Simulation summary

1T-manganese ditelluride (No. 164)
functional: HSE06
electronic DOS in a window of about ±0.2 eV centered on the Fermi energy: 0.336 states/eV per atom
spin polarisation near the Fermi level: 59.45 %
highest spin magnetic moment among all atomic sites: 3.900 μB
measured: MnTe2 (cubic, Pa-3): ordered moment 5 μB (for Mn, 4.2 K)

cubic GeLiLuPt (No. 216), lattice fixed to that of LiLuNiGe
functional: MACE-MPA-0 (machine-learned potential)
aggregate compressional wave velocity VP: 5.006 km/s
transverse acoustic velocity vT in polycrystalline form: 2.471 km/s
ΘD (elastic): 334.7 K

LiVRuSi (F-43m)
functional: PBEsol
density: 6.378 g/cm^3
average nearest-neighbor distance ⟨dNN⟩: 2.510 Å
a-axis lattice constant: 5.797 Å
average distance from the V site to its 8 nearest neighbors: 2.510 Å

tetragonal Ga₅NiU (No. 123)
functional: PBEsol
remark: not the ground state
wavenumber of the lowest-lying optical phonon at the Brillouin zone centre (negative if imaginary): 99.63 1/cm

hexagonal AlC₂RuZr₄ (No. 187)
functional: PBEsol
calculated VBM–CBM gap: 0.00 eV

monoclinic Cu₂NiSn₄ (No. 12)
functional: PBEsol
volume: 18.6 A^3/atom

chrysene (C₁₈H₁₂), at 1 GPa
functional: HSE06+D3
calculated VBM–CBM gap: 3.08 eV
measured: C18H12 (C2/c) at ambient pressure: optical gap 3.3 eV (20 K, transmission EELS)

monoclinic GaN₄Sc₂Y (No. 8)
functional: LDA
remark: doubtful: it includes the strain energy of another functional's geometry
enthalpy of formation: -1.67 eV atom⁻¹

rhombohedral BiCd₂GaO₆ (No. 146)
functional: r2SCAN
wavenumber of the lowest-lying optical phonon at the Brillouin zone centre (negative if imaginary): 95.76 1/cm

orthorhombic BGa₂N₃ (No. 44)
functional: BLYP
conduction-band effective mass: 0.30 m₀

Co3Ni (P-6m2)
functional: LDA
electronic DOS in a window of about ±0.2 eV centered on the Fermi energy: 1.007 states/eV per atom
⟨vF⟩: 2.920 10⁵ m/s
spin polarisation near the Fermi level: -59.24 %
highest spin magnetic moment among all atomic sites: 1.517 μB

monoclinic H₈Ni₃O₁₂P₂ (No. 14)
functional: r²SCAN+rVV10
highest spin magnetic moment among all atomic sites: 1.720 μB

trigonal Hf₂S₂Se₄V (No. 164), [0001] axis strained uniaxially by -0.8%
functional: HSE06+D3(BJ)
volume: 21.3 A^3/atom

monoclinic CoFe₁₀Pd (No. 12)
functional: r2SCAN
minimum first-shell distance around Fe: 2.440 Å
maximum first-shell bond length around iron: 2.976 Å

rhombohedral CsI₃In (No. 148)
functional: LDA
remark: doubtful: it includes the strain energy of another functional's geometry
enthalpy of formation: -1.23 eV atom⁻¹

cubic O₃SrV
functional: r2SCAN
enthalpy of formation: -3.03 eV atom⁻¹

trigonal Pt₃Se₆Te₂Zr (No. 156)
functional: r²SCAN+rVV10
enthalpy of formation: -0.71 eV atom⁻¹

tetragonal Al₄SiSnTe₂ (No. 82), ε_biax = -1% in the (001) plane
functional: HSE06
ε⊥ (normal to the (001) plane): 0.910 %

PbSn2ZnTe4 (Pmm2), at 1 GPa
functional: r2SCAN
a-axis lattice constant: 4.375 Å
unit cell dimension b: 6.290 Å
cell length c: 8.981 Å
density: 6.855 g/cm^3
average nearest-neighbor distance ⟨dNN⟩: 2.967 Å
minimum first-shell distance around Te: 2.678 Å

orthorhombic HgPbSnTe₃ (No. 44)
functional: HSE06
electronic DOS in a window of about ±0.2 eV centered on the Fermi energy: 0.263 states/eV per atom

orthorhombic BSb₂Ti₂Zr₄ (No. 38), ε_biax = +2% in the (100) plane
functional: r2SCAN
a-axis lattice constant: 3.688 Å
unit cell dimension b: 12.93 Å
cell length c: 7.454 Å
density: 6.680 g/cm^3
average nearest-neighbor distance ⟨dNN⟩: 2.701 Å
minimum first-shell distance around Zr: 2.565 Å

RbKC2 (Pmmn)
functional: PBEsol
volume: 25.0 A^3/atom

tetragonal O₁₂ReW₃ (No. 107)
functional: r2SCAN
remark: doubtful: two programs disagree under PBEsol
optical reflectance for 589 nm light: 15.69 %
index of refraction at 589 nm: 2.304
extinction coefficient κ (λ = 589 nm): 0.117
index of refraction at 193 nm: 1.216
extinction coefficient κ (λ = 193 nm): 0.977

Cs2InSb (P21/m), +1% uniaxial strain along [010]
functional: AM05
volume: 48.5 A^3/atom